Computed values

According to r2SCAN+U, a (210)-oriented surface of Pt₂TiO₆ (No. 60) (remark: may be polar) has a surface energy γ of 1.7 J m-2.
At the r2SCAN level, In₂S₃ (No. 160) shows a formation energy per atom of -0.7 eV atom⁻¹. Measurements on In2S3 (I41/amd) find a formation enthalpy of -360 kJ/mol (298 K, thermochemical tables).
At the r2SCAN+rVV10 level, the (103) surface of TlPb4LaSe6 (I41/amd) shows a surface energy γ of 0.4 J m-2.
According to r2SCAN, W₅PtC₄ (No. 187) has a formation energy per atom of -0.1 eV atom⁻¹.
At the r2SCAN+rVV10 level, Ni5AlTe2 (I4/mmm) (remark: the magnetic order is undecided) shows a max. atomic moment of 0.20 Bohr magnetons, a spontaneous magnetization of 0.00 T, a magnitude of the spin polarisation P at the Fermi energy of 0.00 % and a magnetic energy difference ΔE = E_other − EFM (lowest-energy other order) of -1 meV per magnetic atom.
At the r2SCAN level, CuNi₆O₁₂ (No. 2) shows a ρ_calc of 5.24 g/cc and a cohesive energy per atom of 4.36 eV atom⁻¹.
At the Boltzmann equation in the hybrid HSE06 level, Be₂Zn₇As₆ (No. 4) (temperature: 300) shows a HSE06-BTE ⟨κl⟩ at room temperature of 2.12 W/mK, a κL along the lowest-κ direction at room temperature (HSE06, BTE) of 2.09 W/mK, a κL,max/κL,min at room temperature (HSE06, BTE) of 1.02, a mean relative phonon linewidth at room temperature (HSE06) of 4.0 % and a fraction of the lattice thermal conductivity due to wave-like tunneling at room temperature with the HSE06 hybrid functional of 15 %.
At the r2SCAN level, CoPdH₂ (No. 12) shows a max. atomic moment of 1.43 Bohr magnetons, a spontaneous magnetization of 0.00 T, a magnitude of the spin polarisation P at the Fermi energy of 0.00 % and a magnetic energy difference ΔE = E_other − EFM (lowest-energy other order) of -50 meV per magnetic atom.
At the r2SCAN+U level, NaNiO2 (Pmmn) shows a shear modulus G of 78 GPa and a Young's modulus of elasticity of 192 GPa.
At the r2SCAN level, NbMoSi2N5 (P3m1) shows a V/N of 11 Å^3/atom.
According to derived from AMSET without the carriers' screening of phonons (r2SCAN's bands fitted to HSE06's, with spin-orbit coupling), and from the phonons' Boltzmann equation (r2SCAN+rVV10), Pb₇Bi₄Se₁₃ (No. 12) has a maximum n-type thermoelectric figure of merit at 600 K (κL scaled from 300 K) of 0.36.
At the r2SCAN with independent particles and HSE06's gap, at 589 nm level, Hg₂MoO₄ (No. 13) shows a birefringence at 589 nm (if below the direct band gap) of 0.334 and a refractive index n at 589 nm (below the direct band gap) of 2.10.
At the r2SCAN level, BeZnSb₄ (No. 76) shows a total magnetic moment per atom of 0.0 Bohr magnetons per atom.
At the r2SCAN level, LaNiBi (No. 216) shows a formation energy per atom of -0.8 eV atom⁻¹.
At the ensemble Monte Carlo (on r2SCAN's valleys corrected by HSE06) level, Mg2CdZnTe4 (Cm) (bands: hse06, direction: fastest, kelvin: 300, field: 100, length: 50) shows an average electron velocity over the first 50 nm at 100 kV/cm of 3.26 10⁷ cm/s and an electron drift mobility in the field direction from Monte Carlo simulation of 840 cm2/V·s.
At the r2SCAN level, ScTi₃B₆C (No. 160) shows a formation energy per atom of -1.0 eV atom⁻¹.
According to r2SCAN, quasi-harmonic to first order, AlN (F-43m) has an αV/3 at room temperature (r2SCAN) of 3.1 ppm/K, a r2SCAN average linear TEC in the range 300–1000 K of 5.0 ppm/K, a r2SCAN-calculated mean Grüneisen constant at room temperature of 0.81 and an isochoric temperature derivative of pressure at room temperature from r2SCAN of 1.92 MPa/K. When AlN (wurtzite, P63mc) is measured, the linear thermal expansion coefficient is 4.8 10⁻⁶/K (ceramic, 298 to 873 K).
At the PBE0 level, RbTlEr₄Ta₂W₄O₂₄ (No. 3) (remark: without LO-TO splitting) shows a top zone-centre optical mode of 1001 1/cm.
According to r2SCAN, VBeSi (No. 194) has a ρ_calc of 4.30 g/cc, an energy above the convex hull of competing phases of 184 meV atom⁻¹, a cohesive energy per atom of 4.66 eV atom⁻¹ and a DOS at the Fermi level of 0.43 per eV per atom.
At the r2SCAN+U level, NiCoO₃ (No. 2) shows a ρ_calc of 6.02 g/cc.
At the r2SCAN level, the (110) surface of Hg2Ga4GeSiP8 (P-42m) shows a surface energy γ of 0.8 J m-2.
At the Boltzmann equation in PET-MAD, on a structure that the potential relaxed and DFT didn't level, Sr₂HgGe (No. 225) (temperature: 300) shows a MLIP-BTE average phonon linewidth normalized by frequency at room temperature of 11.62 %.
According to r2SCAN, from the Fermi surface, Ag3Sn (P63/mmc) has a mean plasma energy ħω_p of 6.25 eV.
According to r2SCAN, Sr₄IrO₆ (No. 167) has a formation energy per atom of -2.5 eV atom⁻¹.
At the r2SCAN level, Ho₃N₂ (No. 164) shows a ρ(300 K) of 25 μΩ·cm.
According to r2SCAN+rVV10, a (11-1)-oriented surface of TaSb₃O₈ (No. 2) has a surface energy γ of 0.8 J m-2.
At the r2SCAN level, CaScTe₂ (No. 166) shows a bulk modulus of 52 GPa.
At the r2SCAN+D4 level, (BF₃)(CF₄)₂(SeF₄) (No. 1) shows a ρ_calc of 2.45 g/cc and an energy above the convex hull of competing phases of 20 meV atom⁻¹.
According to r2SCAN, KBaPb₂Hf₂TiTaS₁₂ (No. 1) has a total magnetic moment per atom of 0.0 Bohr magnetons per atom.
According to r2SCAN, PbDyBi₃Si₃O₁₃ (No. 173) has a shear modulus G of 49 GPa and a Young's modulus of elasticity of 122 GPa.
According to r2SCAN, MoON (No. 11) has a ρ_calc of 5.55 g/cc, a cohesive energy per atom of 5.38 eV atom⁻¹ and a DOS at the Fermi level of 0.396 per eV per atom.
At the isotropic Eliashberg theory in r2SCAN level, Ti₂Be₁₇ (No. 166) (spin-orbit: if heavy) shows an isotropic Eliashberg Tc (r2SCAN, SOC-corrected where applicable) of 0.0 K.